Crystal, Space group, Method, V/N [Å³ per atom], observed
CaIn, Pm3̄m, DFT-r2SCAN, 28, -
Ti5As2, P4/mmm, r2SCAN+rVV10, 17, -
botallackite (Cu₂(OH)₃Cl), -, r2SCAN+rVV10, 11, volume 10.92 Å³/atom (diffraction)
ZrAg₃Si, I4mm, DFT-r2SCAN, 19, -
Sc₄N, C2/m, DFT-r2SCAN, 19, -
YScAl₂O₆, Pmn2₁, DFT-r2SCAN, 10, -
Mn4(SeO3)3(TeO3), Pm, r2SCAN+U, 13, -
BaMg₂In₂N₄, C2/m, DFT-r2SCAN, 15, -
BiAl₃Te₆, C2, r2SCAN+rVV10, 34, -
CuHf₂O₅, P2₁, DFT-r2SCAN, 11, -
Ba₂Zn₄Mn₂As₂Te₅, P3̄m1, r2SCAN+rVV10, 29, -
Co₃Sn₃As₄, C2/c, r2SCAN+rVV10, 18, -
NiW₂O₆, P2₁/c, DFT-r2SCAN, 11, -
BaZrNbSe₅, P1, DFT-r2SCAN, 29, -
MnFe₂B₂, Cmmm, DFT-r2SCAN, 9, -
PrZn₃MnN₄, P3m1, DFT-r2SCAN, 13, -
CaYNiF₇, P2₁, r2SCAN+U, 12, -
Li₆LaAs₃, P6₃mc, DFT-r2SCAN, 19, -
CuZn₂O₃, C2/c, DFT-r2SCAN, 11, -
GeTeS, P2₁/c, r2SCAN+rVV10, 32, -
TiSbTe₄, P3, r2SCAN+rVV10, 31, -
V₃BC₂, C2, DFT-r2SCAN, 9, -
Au₂O₃Se₃S, P2₁/m, HSE06+D3, 18, -
Y₅Si₂, Pmc2₁, DFT-r2SCAN, 27, -
Y₄MnFe₃O₁₂, P2₁/c, DFT-r2SCAN, 11, -
Ag₃Ga₂P₃, C2/m, r2SCAN+rVV10, 19, -
MgCoTe3, Pmn21, r2SCAN+rVV10, 24, -
Sn₄C, P6/m, DFT-r2SCAN, 25, -
FeTi(BO₃)₂, R3̄, r2SCAN+U, 9, -
ScIn₅O₄, R3̄m, DFT-r2SCAN, 18, -
Be3PN, R3c, DFT-r2SCAN, 9, -
Ti₅Ge, P2₁/m, DFT-r2SCAN, 17, -